Calculated properties

When KSrPdAg (Amm2, no. 38) is calculated with PBEsol, the ΔE_f is -0.11 eV atom⁻¹. When Cu₂SiO₃ (Cmc2₁, no. 36) is calculated with r2SCAN (remark: doubtful), the compression modulus is 62 GPa. We ran HSE06 on AuBiOTe (Cmme, no. 67) and found that its lattice parameter a is 5.742 Å, its b is 5.799 Å, its c lattice constant is 10.41 Å, its calculated density is 10.53 g/cc, its mean nearest-neighbor separation is 2.517 Å and its minimum distance from O to its nearest neighbors is 2.365 Å. We ran HSE06 on Ba3Sr (Pmm2) and found that its mean atomic volume is 65.3 Å³ per atom. We ran HSE06 on MgZnO2 (P3m1) (+4.5% uniaxial strain along [0001]) and found that its calculated band gap is 3.37 eV. Experimentally, MgZnO2 (alloy, P63mc) has a band gap of 4.5 eV (film). We ran LDA on NiAs-type PdTe and found that its mean atomic volume is 20.6 Å³ per atom. Experimentally, it has a volume of 21.17 Å³/atom (diffraction). We ran HSE06 on Ga₂AlAsSb₂ (Imm2, no. 44) (lattice fixed to that of Ga₂AlPSb₂) (remark: without LO-TO splitting) and found that its top zone-centre optical mode is 348 1/cm. When Li₂MgCdAs₂ (P4̄m2, no. 115) is calculated with HSE06, the calculated minimum vertical band gap is 1.618 eV. We ran PBEsol on half-Heusler VCoSn and found that its average electron effective mass is 0.40 m_0. When TaPd₂ (Cmcm, no. 63) (biaxially strained by +1.6% in the (001) plane) is calculated with PBEsol, the mean atomic volume is 15.7 Å³ per atom. In the lab, unstrained TaPd2 (Immm) shows a volume of 15.36 Å³/atom (diffraction). When Mo₃WO₁₂ (Cm, no. 8) (under an applied pressure of 2 GPa) is calculated with optB86b-vdW, the calculated minimum vertical band gap is 1.213 eV. When ZrMo₂N (P4/nmm, no. 129) is calculated with HSE06, the mean atomic volume is 13.8 Å³ per atom. When InGaAl3Sb5 (Imm2) is calculated with r2SCAN, the average electron effective mass is 0.09 m_0. We ran PBEsol on SrMg₂BiSb (Cmcm, no. 63) (remark: doubtful: the cell and its end members may not have kept one structure) and found that its ΔH_mix relative to SrMg₂Bi₂ (I4/mmm) and SrMg₂Sb₂ (I4/mmm) is 1.193 meV per atom. When B2Al3N3P2 (R3m) is calculated with optPBE-vdW, the mean atomic volume is 11.7 Å³ per atom. We ran PBEsol on Na5H4F (R-3m) and found that its lowest ω_opt(Γ) (< 0 if imaginary) is 72.92 1/cm, its average electronic part of the relative permittivity is 2.916, its isotropically averaged refractive index n(λ → ∞) is 1.708 and its signed birefringence (n_ε − n_ω) is -0.041. We ran PBEsol on Hf₃NbC₄ (Pm3̄m, no. 221) and found that its compression modulus is 268 GPa. We ran PBEsol on Cu₂AlBSe₄ (I4̄, no. 82) (+3% uniaxial deformation along [001], cell otherwise fixed) and found that its lowest ω_opt(Γ) (< 0 if imaginary) is 69.77 1/cm. We ran LDA (VWN) on CuGaSe₂ (P3m1, no. 156) and found that its average DOS within approximately ±0.2 eV of the Fermi level is 0.184 states/eV per atom. When YCuTe₂O₈ (P1̄, no. 2) (lattice fixed to that of YCuW₂O₈) is calculated with HSE06 (remark: doubtful), the calculated minimum vertical band gap is 1.524 eV. When Sr₄AsSbBr₂ (P2/m, no. 10) is calculated with PET-MAD-S 1.6 (machine-learned potential), the ΔE_f is -1.83 eV atom⁻¹. We ran PBEsol on CaCu₂P₄ (I4/mmm, no. 139) and found that its ΔE_f is -0.35 eV atom⁻¹. We ran Stillinger-Weber (force field) on Zn4S3Te (Amm2) and found that its lowest ω_opt(Γ) (< 0 if imaginary) is 82.36 1/cm. When HfNbMn₂ (P4/mmm, no. 123) is calculated with PET-OMat-S (machine-learned potential), the elastic stiffness constant C44 is 46.07 GPa, the Poisson's ratio (Hill) is 0.329, the polycrystalline longitudinal elastic wave velocity v_l is 4.960 km s⁻¹, the isotropic aggregate V_S is 2.507 km s⁻¹ and the Debye temperature (elastic) is 338.7 K.